First-principles data

formula & space group & system & method & volume [Å³ per atom] & measured \\
\hline
hcp nickel & - & - & WC & 10.5 & Ni (Fm-3m): volume 10.94 Å³/atom (293 K, diffraction) \\
alpha-sodium aluminum dioxide & R-3m & +0.5% uniaxial strain along [1-100] & PET-OMat-S (machine-learned potential) & 9.8 & - \\
ordered In$_{0.5}$Ga$_{0.5}$ & C2/m & - & revPBE & 24.2 & - \\
WTiS$_3$Se & P3m1 & at 3 GPa & rev-vdW-DF2 & 17.9 & - \\
Pb$_2$SnTiO$_6$ & P4/mmm & - & GGA-PBEsol & 12.8 & - \\
HfZrO4 & Pmn21 & at 2 GPa & GGA-PBE & 12.8 & - \\
In$_2$ScAlN$_4$ & Cm & - & GGA-PBE & 14.2 & - \\
ordered ZnS$_{0.5}$Se$_{0.5}$ & R-3m & - & PET-OMat-S (machine-learned potential) & 18.0 & - \\
CoCuNiSn & F-43m & - & PET-OMat-S (machine-learned potential) & 13.4 & - \\
SiSn & P63/mmc & - & GGA-PBE & 22.9 & - \\
Na$_3$WN$_3$ & Cc & +1.5% biaxial strain in the (010) plane & GGA-PBE & 16.0 & unstrained Na3WN3 (Cc): volume 15.37 Å³/atom (293 K, diffraction) \\
Cs$_2$MnTe$_2$ & Ibam & -3% uniaxial strain along [010] & MACE-MPA-0 (machine-learned potential) & 44.1 & unstrained Cs2MnTe2 (Ibam): volume 43.20 Å³/atom (diffraction) \\